DFT results

hexagonal Mn3Sn [P63/mmc, hexagonal], (0001) facet, 8.6 Å thick film
functional: PBE
DOS near E_F (about ±0.2 eV): 1.038 states/eV per atom
spin polarisation in the vicinity of the Fermi level: -9.48 %
maximum spin magnetic moment on a single atom: 2.806 μB

tetragonal FeNi6Sb [P4/mmm, tetragonal], V_{Fe}×, 32-atom supercell
functional: PBEsol
DOS near E_F (about ±0.4 eV): 0.890 states/eV per atom
spin polarisation in the vicinity of the Fermi level: -33.26 %
total spin moment m_s of the cell: 17.43 μB
maximum spin magnetic moment on a single atom: 2.877 μB

orthorhombic PbGePBr [Pmn21, orthorhombic], 2D sheet, 1-layer slab
functional: rev-vdW-DF2
electron affinity: 4.63 eV

NaCl-type SnSe
functional: PBEsol
formation energy from the elements: -0.45 eV per atom
experiment: SnSe (Pnma): formation enthalpy -83.27 kJ/mol (298 K, Knudsen effusion mass spectrometry)

CdZn, (11-20) film, about 9 Å thick, with In for the outermost Cd
functional: PBE
DOS near E_F (about ±0.2 eV): 0.331 states/eV per atom

1T-HfS2 [P-3m1], sheet, 2 layers
functional: PBE+D3(BJ)
electron effective mass m*: 0.43 mₑ

V2CB, (110) slab, approximately 8 Å thick, {100} in cubic notation, with titanium replacing the outermost vanadium
functional: PBE
DOS near E_F (about ±0.2 eV): 0.333 states/eV per atom

W4Se7S [R3m]
functional: PBE+D3(BJ)
electron effective mass m*: 0.49 mₑ